First-principles data

We ran HSE06 on the (010) surface of Ba3WO6 [C2/m] (12.1 Å film) and found that its calculated band gap is 3.82 eV.
We ran HSE06 on the (001) surface of La2In [Pnma] (9.8 Å film) and found that its calculated band gap is 0.00 eV.
We ran HISS on SnZrS$_4$ [Pmc2$_1$, #26] and found that its calculated band gap is 1.47 eV.
When Cu2NbVO6 [R3] is calculated with PBEsol, the calculated band gap is 0.72 eV.
When Sn$_4$AgRh$_2$ [R$\bar{3}$m, #166] is calculated with PBEsol, the calculated band gap is 0.00 eV.
When the (010) face of VMgO$_3$ [Cmcm, #63] (5.1 Å slab) is calculated with HSE12s, the calculated band gap is 4.37 eV.
When the (10$\bar{1}$0) face of CuAu$_2$Sr [R$\bar{3}$m, #166] (10.2 Å slab) is calculated with HSE06, the calculated band gap is 0.00 eV.
We ran LDA on the (11$\bar{2}$0) face of CuNi$_2$Co [R$\bar{3}$m, #166] (3.7 Å slab) and found that its calculated band gap is 0.00 eV.
When BaMgBiF [P4/nmm] is calculated with HSE06, the calculated band gap is 1.50 eV. Experiment gives it a band gap of 0.9 eV (LaOAgS-type (1111) tetragonal, powder, diffuse reflectance).
When Li$_2$Si$_3$GeAs$_6$ [P1, #1] is calculated with LDA, the calculated band gap is 0.00 eV.
We ran PBEsol on the (001) surface of Ag4Cu3 [C2/m] (22.6 Å film) and found that its calculated band gap is 0.00 eV.
We ran HSE03+SOC on the (001) surface of Ca3Ag2F8 [P2/m] (9.6 Å film) and found that its calculated band gap is 4.14 eV.
We ran HISS on the (110) face of Fe$_5$O$_8$ [C2/m, #12] (4.8 Å slab) and found that its calculated band gap is 1.70 eV.
When Co$_4$FeGe [C2/m, #12] is calculated with HISS, the calculated band gap is 0.00 eV.
When the (010) face of NiPS [P2$_1$/c, #14] (10.9 Å slab) is calculated with HISS (remark: doubtful), the calculated band gap is 0.29 eV.
We ran HSE06 on the (11$\bar{2}$0) face of RhNiF$_6$ [P312, #149] (9.5 Å slab) (remark: doubtful) and found that its calculated band gap is 0.50 eV.
When rhombohedral chromic chloride is calculated with vdW-DF-cx, the calculated band gap is 1.56 eV. In the lab, it shows an optical gap of 1.76 eV (single crystal, low-temperature absorbance).
When the (010) face of NiZr$_2$Si$_2$ [C2/m, #12] (3.9 Å slab) is calculated with LDA, the calculated band gap is 0.00 eV.
We ran HSE12 on the (010) face of In$_3$BiSe$_6$ [P2$_1$/m, #11] (4.1 Å slab) and found that its calculated band gap is 2.58 eV.
When a (100) slab of RhTiSi (approx. thickness 12 Å, Hf instead of the outermost Ti) is calculated with HSE06, the calculated band gap is 0.00 eV.
We ran HSE06 on a (100) slab of Pd$_2$BaSb$_2$ (approx. thickness 7 Å, Ni instead of the outermost Pd) and found that its calculated band gap is 0.00 eV.
When Si$_2$OSe$_3$ [C2/m, #12] is calculated with PBEsol0, the calculated band gap is 3.71 eV.
When a freestanding sheet of ordered InSe$_{0.75}$S$_{0.25}$ is calculated with rSCAN, the calculated band gap is 1.95 eV.
When ruthenia (RuO$_2$) [C2/m, #12] is calculated with HSE06, the calculated band gap is 0.00 eV. In experiments on RuO2 (rutile, P42/mnm), the band gap is 0 eV (metallic, no gap).
We ran HSE06 on ordered Ta$_{0.2}$Nb$_{0.8}$ [I4/m, #87] and found that its calculated band gap is 0.00 eV.
We ran HSE06 on the (11$\bar{2}$0) face of GaCuPdCa [R3m, #160] (17.1 Å slab) and found that its calculated band gap is 0.00 eV.
When the (100) face of Cu$_2$Ag$_3$Co [C2/m, #12] (8.2 Å slab) is calculated with HSE06, the calculated band gap is 0.00 eV.
When AuAgCs$_2$F$_6$ [I4/mmm, #139] is calculated with OFR2, the calculated band gap is 1.00 eV.
When the (010) face of BiMnCuSe$_3$ [P2$_1$/m, #11] (7.8 Å slab) is calculated with HISS (remark: not the ground state), the calculated band gap is 1.94 eV.
When the (001) face of In$_2$AuPd$_8$ [C2/m, #12] (12.1 Å slab) is calculated with vdW-DF-cx, the calculated band gap is 0.00 eV.
When the (10$\bar{1}$0) face of Sn$_2$AuCo$_3$ [P$\bar{3}$m1, #164] (3.7 Å slab) is calculated with PBEsol+DMFT, the calculated band gap is 0.00 eV.
When the (100) face of cobalt digermanide (CoGe$_2$) [C2/m, #12] (7.2 Å slab) is calculated with HISS, the calculated band gap is 0.00 eV. Experiment gives bulk CoGe2 (phase not stated) a band gap of 0 eV (metallic, no gap).